Computed values

When LiGaSSe in No. 24 (-2% (010) biaxial strain) is calculated with HSE06, the calculated band gap is 3.72 eV.
We ran TM on Sc3Ni6ZnIn2 in No. 71 (remark: doubtful: it includes the strain energy of another functional's geometry) and found that its formation energy per atom is -0.43 eV/atom.
We ran LDA on orthorhombic MgSiN2 (+2.25% biaxial (100) strain at constant perpendicular cell length) and found that its calculated band gap is 3.93 eV. Experimentally, unstrained MgSiN2 (wurtzite-type superstructure, orthorhombic, Pna21) has a band gap of 5.6 eV (powder, X-ray absorption and emission spectroscopy).
When Pt6AuAs in No. 225 is calculated with SCAN, the electronic density of states near the Fermi level (within about 0.2 eV) is 0.879 states/eV per atom.
We ran MACE-MPA-0 (machine-learned potential) on LuCdPO in No. 166 and found that its formation energy per atom is -1.80 eV/atom.
When ZrTa2TiB4 in No. 25 is calculated with PBEsol, the formation energy per atom is -0.83 eV/atom.
When K2PbI4 in C2/m is calculated with HSE06, the mean atomic volume is 45.3 Å3/atom.
We ran MACE-MPA-0 (machine-learned potential) on TaNb3Ni2 in No. 38 and found that its mean atomic volume is 15.7 Å3/atom.